With PET-OMat-S+D3(BJ) (machine-learned potential), we obtain for InN (F-43m) (-0.8% biaxial strain in the (001) plane) (remark: without LO-TO splitting) a highest-frequency Γ mode without LO–TO splitting of 459 cm-1. Experimentally, InN (F-43m) has a highest zone-centre phonon of 457 cm⁻¹ (film, Raman scattering). Calculations on NbZn<sub>2</sub>Al (P4/mmm, #123) with PBEsol (remark: without LO-TO splitting) yield a highest-frequency Γ mode without LO–TO splitting of 335 cm-1. With PBEsol, we obtain for CaBi<sub>2</sub>O<sub>6</sub> (P-31m, #162) (remark: without LO-TO splitting) a highest-frequency Γ mode without LO–TO splitting of 561 cm-1. With HSE06, we obtain for Hf<sub>3</sub>Fe<sub>2</sub>Ni (P4/mmm, #123) (remark: without LO-TO splitting) a highest-frequency Γ mode without LO–TO splitting of 250 cm-1. Calculations on La<sub>2</sub>Ag<sub>4</sub>ZnIn<sub>3</sub> (Amm2, #38) with PET-OMAD-S (machine-learned potential) (remark: without LO-TO splitting) yield a highest-frequency Γ mode without LO–TO splitting of 220 cm-1. Calculations on NaCl-type GaTe with PBEsol (remark: without LO-TO splitting) yield a highest-frequency Γ mode without LO–TO splitting of 90 cm-1. Experiment gives GaTe (C2/m) a highest zone-centre phonon of 284 cm⁻¹ (Raman scattering). Calculations on HgB<sub>2</sub>C<sub>8</sub>P<sub>8</sub> (P-3m1, #164) with HSE06+D3(BJ) (remark: without LO-TO splitting) yield a highest-frequency Γ mode without LO–TO splitting of 1500 cm-1. With PET-MAD-S 1.6 (machine-learned potential), we obtain for Li<sub>4</sub>AuNI<sub>2</sub> (Immm, #71) (remark: without LO-TO splitting) a highest-frequency Γ mode without LO–TO splitting of 647 cm-1. With PBEsol, we obtain for TaRh (P4/mmm, #123) (remark: without LO-TO splitting) a highest-frequency Γ mode without LO–TO splitting of 200 cm-1. Calculations on SrSiF<sub>6</sub> (Fm-3m, #225) with r2SCAN (remark: without LO-TO splitting) yield a highest-frequency Γ mode without LO–TO splitting of 715 cm-1. With rVV10, we obtain for WPt2S2Se4 (P3m1) (remark: without LO-TO splitting) a highest-frequency Γ mode without LO–TO splitting of 304 cm-1. Calculations on KGaO<sub>2</sub> (P-3m1, #164) with r2SCAN (remark: without LO-TO splitting) yield a highest-frequency Γ mode without LO–TO splitting of 564 cm-1. With PET-OMat-S (machine-learned potential), we obtain for NbW<sub>2</sub>VC<sub>4</sub> (Cmm2, #35) (remark: without LO-TO splitting) a highest-frequency Γ mode without LO–TO splitting of 656 cm-1. With vdW-DF-C09, we obtain for RbOsF6 (R-3m) (remark: without LO-TO splitting) a highest-frequency Γ mode without LO–TO splitting of 664 cm-1. Calculations on wurtzite SiGe (at 1 GPa) with GFN1-xTB (tight binding) (remark: without LO-TO splitting) yield a highest-frequency Γ mode without LO–TO splitting of 341 cm-1. Measurements on Si0.5Ge0.5 (diamond-type random alloy, Fd-3m) find a highest zone-centre phonon of 490 cm⁻¹ (film, 300 K, Raman scattering). Calculations on Fr2K2OI2 (I4/mmm) with r2SCAN (remark: without LO-TO splitting) yield a highest-frequency Γ mode without LO–TO splitting of 256 cm-1. With PBEsol, we obtain for Zr<sub>4</sub>RhCu (Cmmm, #65) (remark: without LO-TO splitting) a highest-frequency Γ mode without LO–TO splitting of 230 cm-1. Calculations on Ga<sub>3</sub>AlBP<sub>5</sub> (R3m, #160) with PBEsol (remark: without LO-TO splitting) yield a highest-frequency Γ mode without LO–TO splitting of 703 cm-1. Calculations on Mn<sub>2</sub>Sb (P4/nmm, #129) with r2SCAN (remark: not the ground state; doubtful; without LO-TO splitting) yield a highest-frequency Γ mode without LO–TO splitting of 213 cm-1. Calculations on V2MoO8 (Cmm2) (+2% biaxial strain in the (001) plane, other dimensions held) with r2SCAN (remark: without LO-TO splitting) yield a highest-frequency Γ mode without LO–TO splitting of 999 cm-1. Calculations on BaB<sub>2</sub>SiO<sub>6</sub> (R-3, #148) with r2SCAN (remark: without LO-TO splitting) yield a highest-frequency Γ mode without LO–TO splitting of 1251 cm-1. With LDA, we obtain for WMoPt2 (P4/mmm) (remark: without LO-TO splitting) a highest-frequency Γ mode without LO–TO splitting of 227 cm-1. With PBEsol, we obtain for PbZn<sub>3</sub>SSe<sub>3</sub> (Pmm2, #25) (remark: without LO-TO splitting) a highest-frequency Γ mode without LO–TO splitting of 285 cm-1. With PBEsol, we obtain for In<sub>3</sub>GaP<sub>3</sub>As (Pm, #6) (-2.25% biaxial strain in the (001) plane) (remark: without LO-TO splitting) a highest-frequency Γ mode without LO–TO splitting of 354 cm-1.